DFT results

Task: estimate the GGA-PBEsol result for Sn$_{3}$GeO$_{8}$ in R-3.
Answer: elastic constant C33 411.9 GPa, elastic constant C44 96.38 GPa, Poisson's ratio (Hill average) 0.284, longitudinal speed of sound in a polycrystal 7.097 km/s, transverse speed of sound in a polycrystal 3.898 km/s and elastic Debye temperature 590.2 K

Q: What does DFT-LDA give for In$_{3}$P$_{2}$As in I-4m2?
A: The elastic constant C33 is 94.44 GPa, the elastic constant C44 is 42.41 GPa, the Poisson's ratio (Hill average) is 0.295, the Vickers hardness (empirical estimate) is 4.807 GPa, the longitudinal speed of sound in a polycrystal is 4.594 km/s and the transverse speed of sound in a polycrystal is 2.477 km/s.

Task: estimate the GGA-PBE result for AlInN$_{2}$ in P4/nmm.
Answer: elastic constant C33 256.6 GPa, elastic constant C44 85.15 GPa, Poisson's ratio (Hill average) 0.279, longitudinal speed of sound in a polycrystal 6.856 km/s, transverse speed of sound in a polycrystal 3.796 km/s and elastic Debye temperature 566.4 K

Task: estimate the GGA-PBE result for ScGaN$_{2}$ in P3m1.
Answer: elastic constant C33 196.4 GPa, elastic constant C44 52.41 GPa, Poisson's ratio (Hill average) 0.323, longitudinal speed of sound in a polycrystal 7.058 km/s, transverse speed of sound in a polycrystal 3.607 km/s and elastic Debye temperature 508.8 K

Q: What does GGA-PBE give for NaYF4 in R-3m?
A: The elastic constant C33 is 61.95 GPa, the elastic constant C44 is 26.43 GPa, the Poisson's ratio (Hill average) is 0.249, the longitudinal speed of sound in a polycrystal is 5.005 km/s, the transverse speed of sound in a polycrystal is 2.893 km/s and the elastic Debye temperature is 391.8 K.

Q: What does PBE+U give for Cu2AlGaO4 in P-3m1?
A: The elastic constant C33 is 466.1 GPa, the elastic constant C44 is 27.56 GPa, the Poisson's ratio (Hill average) is 0.321, the longitudinal speed of sound in a polycrystal is 6.562 km/s, the transverse speed of sound in a polycrystal is 3.369 km/s and the elastic Debye temperature is 507.0 K.

Task: estimate the r²SCAN result for HfZr$_{4}$O$_{10}$ in I4/m.
Answer: elastic constant C33 571.0 GPa and elastic constant C44 70.97 GPa

Task: estimate the GGA-PBEsol result for zinc monosulfide (ZnS) in P4$_{2}$/mnm.
Answer: elastic constant C33 138.5 GPa, elastic constant C44 26.37 GPa and Poisson's ratio (Hill average) 0.390
As measured, ZnS (F-43m) has a Poisson's ratio of 0.32 (295 K, Voigt-Reuss-Hill average of measured elastic constants).